Simulation summary

- ScBN$_2$ (R3, rhombohedral): PBEsol computed direct gap E$_g$,dir 0.645 eV
- Ge$_2$SiN$_4$ (Cc, monoclinic), +1.5% biaxial strain in the (100) plane: LDA computed direct gap E$_g$,dir 2.531 eV
- WS$_3$ (Pm$\bar{3}$m, cubic): PBEsol V/N 25 Å^3/atom
- ordered Mg$_{0.25}$Zn$_{0.75}$O (I$\bar{4}$2m, tetragonal), +1.2% biaxial strain in the (001) plane: PET-OMAD-S (machine-learned potential) energy difference ΔE with respect to the unstrained lattice 1.059 meV/atom, average in-plane stress (tensile positive) 1.172 GPa
- WReS$_4$ (P$\bar{6}$m2, hexagonal), at 6 GPa: vdW-DF-C09 DOS near E$_F$ (about ±0.2 eV) 0.476 states/eV per atom
- 4H-SiC (P63mc), +2.4% uniaxial strain along [1-100], other dimensions held: PBEsol computed direct gap E$_g$,dir 3.167 eV [experiment: unstrained SiC (3C, F-43m): smallest direct gap 6.0 eV (298 K)]
- BN (P6$_3$/mmc, hexagonal), -1% biaxial strain in the (0001) plane: vdW-DF-C09 electron effective mass m* 0.54 m_e
- VCoSi (F$\bar{4}$3m, cubic): PBEsol polycrystalline Poisson's ratio ν (Hill average) 0.272, longitudinal sound velocity v$_l$ (polycrystalline) 7.771 km s⁻¹, S-wave velocity of the polycrystalline material 4.347 km s⁻¹, Debye temperature Θ$_D$ from the average sound velocity 615.1 K, directional harmonic mean hole mass ⟨1/m$_h$*⟩⁻¹ 0.669 m_e
- TiSn$_3$O$_8$ (Immm, orthorhombic), -4.5% uniaxial strain along [100], other dimensions held: PBE (remark: without LO-TO splitting) ω$_{max}$(Γ) 769 cm^-1
- PtGe (P6$_3$mc, hexagonal): rev-vdW-DF2 DOS near E$_F$ (about ±0.2 eV) 0.499 states/eV per atom
- ScTlS$_2$ (P6$_3$/mmc, hexagonal): LDA computed band-gap energy 0.8 eV [experiment: band gap 1.51 eV (optical)]
- Hf$_3$N$_4$ (Fd$\bar{3}$m, cubic): PBE computed band-gap energy 0.9 eV [experiment: Hf3N4 (I-43d): band gap 1.8 eV (at an unstated temperature, by x-ray absorption and emission)]